Al4AuPd [R-3m], at 7.5 GPa
functional: MACE-MPA-0 (machine-learned potential)
volume: 17 Å3/atom

AsGa3P2 [P3m1]
functional: PBEsol+D3(BJ)-ATM
volume: 20 Å3/atom

Nb2O5 [Pbam]
functional: GGA-PBEsol
volume: 17 Å3/atom
experiment: Nb2O5 (C2/c): volume = 11.91 Å³/atom (diffraction)

B2NP [P-6m2]
functional: rev-vdW-DF2
volume: 12 Å3/atom

O5RuW [Amm2]
functional: GGA-PBEsol
volume: 13 Å3/atom

AlIn2N3 [C2/m]
functional: GGA-PBE
volume: 12 Å3/atom

Ca2O6TiZr [I4/m]
functional: MACE-MPA-0 (machine-learned potential)
volume: 13 Å3/atom

O5Ta2 [Cmmm]
functional: MACE-MPA-0 (machine-learned potential)
volume: 14 Å3/atom
experiment: O5Ta2 (Pmmm): volume = 12.73 Å³/atom (diffraction)